MnCo2 (#164), under 2.5 GPa pressure
functional: PET-OMAD-S (machine-learned potential)
remark: without LO-TO splitting
highest phonon wavenumber at q = 0 (without LO–TO splitting): 326 cm-1

K2TaVO6 (#38), (001) biaxial strain, ε = -1.5%
functional: HSE06
calculated band gap: 3.42 eV

Ni2PBr (#187)
functional: rev-vdW-DF2
theoretical density: 5.161 g/cm^3
⟨d_NN⟩: 2.248 Å
lattice parameter a: 3.779 Å
lattice parameter c: 17.82 Å
d_avg (Ni site to first-shell neighbours): 2.267 Å

PbSiCSn (#156)
functional: PET-MAD-S 1.6 (machine-learned potential)
E_form: 0.77 eV atom⁻¹

Co4Ni4Si3Ge (#6), ε_[010] = +1%, uniaxial
functional: PET-OMat-S (machine-learned potential)
mean atomic volume: 11.1 Å^3/atom

Ni3Pd (#194)
functional: SevenNet-l3i5 (machine-learned potential)
remark: without LO-TO splitting
highest phonon wavenumber at q = 0 (without LO–TO splitting): 261 cm-1

ScIn3O6 (#8)
functional: SevenNet-l3i5 (machine-learned potential)
mean atomic volume: 13.4 Å^3/atom

CdMgSSe (#25)
functional: PBEsol
harmonic mean of the directional hole effective masses: 0.384 m₀

Pb2SiGe3 (Cm)
functional: PET-OMat-S (machine-learned potential)
incompressibility: 46 GPa

AuAg2CuIn (#160)
functional: WC
remark: doubtful: it includes the strain energy of another functional's geometry
E_form: 0.09 eV atom⁻¹

InGaS2 (P63mc), -1.5% biaxial strain in the (0001) plane
functional: LDA
electron effective mass m*: 0.16 m₀

AlBP2 (#156)
functional: LDA
remark: doubtful: it includes the strain energy of another functional's geometry
E_form: 0.01 eV atom⁻¹

In3Ga3Al2As8 (#156), (0001) biaxial strain, ε = +2.4%
functional: PBE
E_strain: 11.35 meV/atom
mean in-plane stress (negative in compression): 2.845 GPa

SD-Li2PNO2, (010) biaxial strain, ε = +2%
functional: HSE06@PBE
calculated band gap: 7.22 eV

CdZn2S3 (#156)
functional: PBE0
calculated min. direct gap: 3.123 eV

NbPtS4 (C2/m)
functional: PBE+D3(BJ)
density of states N(E) averaged over approximately E_F ± 0.2 eV: 0.620 states/eV per atom

GaP (#216), lattice parameters set to InP values
functional: GFN1-xTB (tight binding)
remark: without LO-TO splitting
highest phonon wavenumber at q = 0 (without LO–TO splitting): 224 cm-1
experiment: unstrained GaP (zincblende, F-43m): highest zone-centre phonon = 365 cm⁻¹ (quoted experimental phonon frequency)

LaYAl2S6 (#155)
functional: PBE
calculated min. direct gap: 1.397 eV

HfWTi2C4 (#12), [100]–[010] shear strain: +1.8%
functional: PBE
calculated band gap: 0.00 eV

Sr2NbTiO6 (#123), under 6 GPa pressure
functional: MACE-MPA-0 (machine-learned potential)
mean atomic volume: 12.6 Å^3/atom

hcp Zr
functional: PBE
mean atomic volume: 23.4 Å^3/atom
experiment: volume = 23.28 Å³/atom (diffraction)

W3MoSe5Te3 (#156), [11-20]–[0001] shear strain: +4.5%
functional: rev-vdW-DF2
E_strain: 2.414 meV/atom
shear component of the stress tensor: 0.704 GPa

ZrTiN2 (P4/mmm), +2.25% biaxial strain in the (100) plane
functional: PBE
density of states N(E) averaged over approximately E_F ± 0.2 eV: 0.450 states/eV per atom
mean Fermi velocity ⟨v_F⟩: 6.808 10⁵ m/s
E_strain: 16.89 meV/atom
mean in-plane stress (negative in compression): 10.73 GPa

Sn2Sb2Te5 (#2)
functional: PET-MAD-S 1.6 (machine-learned potential)
mean atomic volume: 33.8 Å^3/atom